We ran HSE06 on monoclinic GaAlO3 [C2/m] and found that its calculated min. direct gap is 5.22 eV, its density ρ is 4.88 g/cm³ and its signed distance to the hull of all other phases (positive above) is 1 meV atom⁻¹. As measured, GaAlO3 (alloy, R-3c) has a band gap of 6.45 eV (film, XPS energy-loss onset).
When Rb2CuVS4 [Fddd] is calculated with r2SCAN+rVV10, the bulk modulus K is 25 GPa.
When copper disulfide [Pbcn] is calculated with r²SCAN, the cell volume per atom is 16.6 Å^3/atom. In the lab, CuS2 (P21) shows a volume of 15.46 Å³/atom (293 K, diffraction).
We ran r²SCAN on ScRaO$_{3}$ [Pm$\bar{3}$m] and found that its cell volume per atom is 15.1 Å^3/atom.
We ran r²SCAN on CuLaBaSe$_{3}$ [Pnma] and found that its magnetic moment per atom is 0.00 μB/atom.
We ran r²SCAN on CuCoGe$_{2}$ [P2$_{1}$] and found that its calculated band gap is 0.00 eV.
When Mo$_{2}$SbAs$_{3}$Te$_{4}$ [P3m1] is calculated with r2SCAN+rVV10, the density ρ is 6.46 g/cm³, the signed distance to the hull of all other phases (positive above) is 60 meV atom⁻¹ and the cohesive energy is 3.55 eV per atom.
We ran r²SCAN on sodium metazirconate [C2/c] and found that its cell volume per atom is 12.4 Å^3/atom.
We ran HSE06 on Sc$_{2}$Ge$_{3}$O$_{9}$ [R$\bar{3}$c] and found that its magnetic moment per atom is 0.00 μB/atom.
When ZrUC$_{2}$ [Fd$\bar{3}$m] is calculated with r²SCAN, the magnetic moment per atom is 0.04 μB/atom.
We ran r²SCAN on CaY3CuAu3Si4 [C2/m] and found that its bulk modulus K is 97 GPa.
When BeCaSi$_{2}$P$_{4}$ [Pc] is calculated with HSE06, the magnetic moment per atom is 0.00 μB/atom.
We ran r²SCAN on potassium pentafluoroaluminate [P4/mmm] and found that its bulk modulus K is 31 GPa.
We ran HSE06 on NaCs$_{2}$As [Cmcm] and found that its calculated min. direct gap is 1.06 eV and its calculated band gap including spin-orbit coupling is 0.88 eV.
We ran r²SCAN on Zr3WN6 [Ia-3] and found that its bulk modulus K is 235 GPa.
When Bi2(SeO3)2(SeO4) [C2/c] is calculated with r²SCAN, the density ρ is 6.00 g/cm³, the signed distance to the hull of all other phases (positive above) is -21 meV atom⁻¹ and the cohesive energy is 3.69 eV per atom.